Computed values

Formula  Symmetry  System  Functional  Remark  Result  measured
PtTe3  P4/mmm  -  MS-PBEl  -  formation energy per atom 0.1 eV/atom  -
rhombohedral Sb  R-3m  -  WC  -  electronic DOS in a window of about ±0.2 eV centered on the Fermi energy 0.073 states/eV per atom  -
In4GaAs5  Imm2  -3% uniaxial strain along [100], other dimensions held  DFT-PBEsol  without LO-TO splitting  ω_max(Γ) 252 cm-1  unstrained In0.8Ga0.2As (alloy, F-43m): highest zone-centre phonon = 250 cm⁻¹ (far-infrared reflectivity)
trigonal Hf4Ga2CN  P-3m1, trigonal  -  PET-MAD-S 1.6 (machine-learned potential)  -  formation energy per atom -1.0 eV/atom  -
trigonal PbSi2CGe2  P3m1, trigonal  -  HISS  -  lowest optical phonon frequency at Γ (imaginary shown as negative) 66.19 cm-1  -
CaFeMnGe2  I-4m2  -  DFT-PBEsol  -  lowest optical phonon frequency at Γ (imaginary shown as negative) 121.0 cm-1  -
rhombohedral Mg2HfTiO6  R3, rhombohedral  +0.75% uniaxial strain along [0001]  r²SCAN-L  -  V/N 11 Å³ per atom  -
triclinic Cu2HgBr2I2  P1, triclinic  -  HSE03+SOC  -  computed smallest valence-to-conduction band gap at the same k-point 1.477 eV; orientationally averaged effective hole mass (harmonic average) 0.583 m₀  -
tetragonal ordered Sc0.5Al0.5N  P4/mmm, tetragonal  at 6 GPa  MACE-MPA-0+D3(BJ) (machine-learned potential)  -  V/N 10 Å³ per atom  -
monoclinic Zn3SSeTe  Cm, monoclinic  -  DFT (r2SCAN)  -  V/N 23 Å³ per atom  -
tetragonal Au3Cu  I4/mmm, tetragonal  -2.4% biaxial strain in the (100) plane  DFT-PBEsol  without LO-TO splitting  ω_max(Γ) 174 cm-1  -
rhombohedral Mg3CdSTe3  R3m, rhombohedral  -  DFT-PBEsol  -  bulk modulus K 41 GPa  -
orthorhombic silver aluminum disulfide (AgAlS2)  Pna21, orthorhombic  -  DFT (r2SCAN)  -  static εr 8  -
rhombohedral Ca2Rh3Sb  R-3m, rhombohedral  -  PET-OMAD-S (machine-learned potential)  -  formation energy per atom -0.6 eV/atom  -
orthorhombic ordered GdP0.75Sb0.25  Cmmm, orthorhombic  -  PET-OMat-S (machine-learned potential)  -  formation energy per atom -1.5 eV/atom  -
trigonal Mg2HgZn3Te6  P3m1, trigonal  -  DFT (r2SCAN)  without LO-TO splitting  ω_max(Γ) 286 cm-1  -
TiAl3-type Pd3In  I4/mmm  at 2.5 GPa  DFT (r2SCAN)  -  lowest optical phonon frequency at Γ (imaginary shown as negative) 136.9 cm-1  -
triclinic Pt5Si  P-1, triclinic  -  HSE12s  -  computed energy gap 0.0 eV  -
rhombohedral Li2CaMgCl6  R3, rhombohedral  -  DFT (LDA)  -  formation energy per atom -2.2 eV/atom  -
NbCoPb  F-43m  -  DFT (LDA)  doubtful  relative permittivity εr (electronic contribution, averaged over directions) 25.42; direction-averaged n(0) 5.042  -
tetragonal ZrIr2Zn  P4/mmm, tetragonal  -  DFT (r2SCAN)  -  computed energy gap 0.0 eV  -
tetragonal TiVSi  P4/nmm, tetragonal  -2% uniaxial strain along [100]  HSEsol  -  V/N 14 Å³ per atom  -
cubic VRhGe  F-43m, cubic  -  DFT-PBEsol  -  V/N 16 Å³ per atom  -
hexagonal TiNbSnC  P63mc, hexagonal  -  PET-MAD-S 1.6 (machine-learned potential)  -  shear modulus (VRH average) 73.68 GPa; polycrystalline Young's modulus (Hill) 184.9 GPa; elastic stiffness coefficient c11 212.2 GPa; elastic stiffness coefficient c12 69.52 GPa; elastic stiffness coefficient c13 87.97 GPa; elastic stiffness coefficient c33 217.2 GPa  -